DFT results

monoclinic ZrTiGe$_2$Si$_2$ (space group C2), (100) surface plane, film thickness 6.6 Å / DFT (PBEsol) / work function φ 4.2 eV
In2Ga4AsN5 (space group Cm) / PET-OMat-S (machine-learned potential) / longitudinal acoustic velocity (polycrystalline average) 5.685 km/s / v$_t$ (polycrystal) 3.141 km/s / Debye characteristic temperature from elastic data 424.1 K
trigonal ordered In$_{0.5}$Ga$_{0.5}$As (space group P3m1) / PET-OMat-S (machine-learned potential) / ΔE$_f$ -0.3 eV/atom
orthorhombic Zn$_2$CdO$_3$ (space group Cmc2$_1$), (100) surface plane, film thickness 10.2 Å / r2SCAN+D4 / ionization potential (IP) 6.6 eV
monoclinic Mg$_3$Sb$_2$ (space group C2/m) / DFT (PBE) / cell volume per atom 27 Å³/atom; vs experiment: Mg3Sb2 (P-3m1): volume 26.18 Å³/atom (diffraction)
PbNbO3 (space group Pm-3m) / MS2 / theoretical bandgap 0.0 eV
trigonal HfSeTe (space group P3m1) / DFT (PBE) / density of electronic states g(E) within roughly 0.2 eV on either side of the Fermi level 0.220 states/eV per atom / Fermi-surface average of v$_F$ 4.222 10⁵ m/s
rhombohedral InFe$_3$O$_6$ (space group R3), neutral point defect V$_{\mathrm{Fe}}$ (site 2 of 3), 40-atom cell, chemical potentials of the pure elements / DFT (PBEsol) / ΔE$_f$ 2.7 eV
orthorhombic NbW$_6$ (space group Fmmm) / r2SCAN meta-GGA / cell volume per atom 16 Å³/atom
monoclinic PtPdSi$_2$ (space group P2$_1$/m) / r2SCAN meta-GGA / ΔE$_f$ -0.6 eV/atom
trigonal ordered W$_{0.5}$Mo$_{0.5}$N (space group P3m1), neutral point defect V$_{\mathrm{N}}$ (next to 3 Mo and 1 W), 36-atom cell, chemical potentials of the pure elements / PET-OMat-S (machine-learned potential) / ΔE$_f$ 1.5 eV
trigonal ordered Mg$_{0.5}$Zn$_{0.5}$O (space group P3m1), point defect N$_{\mathrm{O}}$ (next to 3 Mg and 1 Zn), 1/16 substitution / DFT-LDA / total spin magnetic moment of the cell 1 μ_B / maximum spin magnetic moment on a single atom 0.714 μ_B
Sb$_2$Se$_3$, two-dimensional structure / HSE06@PBE / ionization potential (IP) 5.5 eV
rhombohedral TaCu (space group R$\bar{3}$m), (11$\bar{2}$0) surface plane, film thickness 9.8 Å / DFT (PBE) / mean distance to the closest neighbouring atom 2.641 Å / slab thickness between the outermost nuclei 8.097 Å / shortest interatomic contact 2.578 Å
cubic MgO (space group Fm$\bar{3}$m), (110) surface plane, film thickness 6.0 Å / PBE0@PBE / electron affinity χ 2.2 eV; vs experiment: MgO (Fm-3m): electron affinity 1 eV
monoclinic TaWMo$_2$S$_8$ (space group Cm), two-dimensional structure, 2 layers thick / DFT-LDA / theoretical bandgap 0.0 eV